DFT results

compound  space group  system  theory  remark  volume [Å³/atom]  experimental value
ordered In0.25Ga0.75Se  P3m1  -0.5% biaxial strain in the (0001) plane  PBE+D3(BJ)  -  25.4  -
ordered W0.8Mo0.2N  Amm2  +1% uniaxial strain along [010]  CHGNet 0.3.0 (machine-learned potential)  -  10.4  -
paraelectric LiNbO3  R-3c  -  PET-MAD-S 1.6+D3(BJ) (machine-learned potential)  -  10.5  volume = 10.29 Å³/atom (diffraction)
L10 PtV  -  -  optB86b-vdW  -  14.0  volume = 14.08 Å³/atom (diffraction)
YLuSi2O7  C2  -  PET-MAD-S 1.6 (machine-learned potential)  -  12.8  -
Mo3ReS8  Pmm2  -0.8% biaxial strain in the (010) plane  GFN1-xTB (tight binding)  doubtful: it relaxed to a cell whose proportions differ from the given one's by over 8%  17.5  -
AlBNAs  P-6m2  -  r²SCAN+D3(BJ)-ATM  doubtful: it relaxed to a cell whose proportions differ from the given one's by over 8%  15.8  -
ZrTi3NbN5  I4mm  -  PET-OMat-S (machine-learned potential)  -  10.5  -